DFT results

## SnGaAu (P213)
r2SCAN+rVV10 results
width of the hyperbolic range of photon energy: 0.00 eV
chroma C*: 2
lightness L*: 89
redness a*: 1
yellowness b*: -2
least plasma energy over polarisations: 6.56 eV

## monoclinic B2S3 (P21/c)
DFT (r2SCAN) results
volume: 21.3 Å³/atom
experimental value: volume = 20.04 Å³/atom (diffraction)

## Sr3GeN (Pnma)
r2SCAN+rVV10 results
theoretical band gap: 0.00 eV

## Rb2I6BrCl (P1)
r2SCAN+rVV10 results
density: 3.83 g/cm³
cohesive energy: 2.11 eV/atom